- As2 In4 P1 Sb1 (P-42m): LAK enthalpy of formation -0.39 eV per atom
- CdMg3O4 (Pm), neutral Cd vacancy, 32-atom cell: PBEsol calculated max. energy gap near E_F 1.891 eV, calculated E_gap (HOMO-LUMO) 0.000 eV
- Fe1 Mn1 Ni2 (I-4m2): MACE-MPA-0 (machine-learned potential) (remark: not the ground state; without LO-TO splitting) highest phonon wavenumber at q = 0 (without LO–TO splitting) 242 cm^-1
- Ga1 In3 S1 Se3 (P3m1), Sb-on-S substitution (Sb(S)), biaxially strained by -3% in the ordered crystal's own (0001) plane, 1 out of 4: optB86b-vdW (remark: doubtful: it includes the strain energy of another functional's geometry) substitution energy E_sub 2.45 eV
- Mg4SnSi (P4/mmm): optB88-vdW density of states N(E) averaged over approximately E_F ± 0.4 eV 0.086 states/eV per atom, highest Γ-point phonon frequency of the simulation cell 325.9 cm^-1
- wurtzite aluminum nitride (P63mc), (10-10) facet, thickness t = 8.1 Å: PBE+D2 (remark: doubtful: it includes the strain energy of another functional's geometry) surface energy per unit area 2.54 J/m^2
- MnPS3 (C2/m), sheet, 1 layer: LDA (remark: not the ground state) work function φ 5.47 eV; vs experiment: MnPS3 (layered MPS3 structure, C2/m): work function 5.45 eV (few layers, 13 layers, (001) face, ARPES secondary electron cutoff)
- WMoO6 (Pm): PBE (remark: doubtful) directionally averaged hole effective mass (harmonic mean) 1.764 mₑ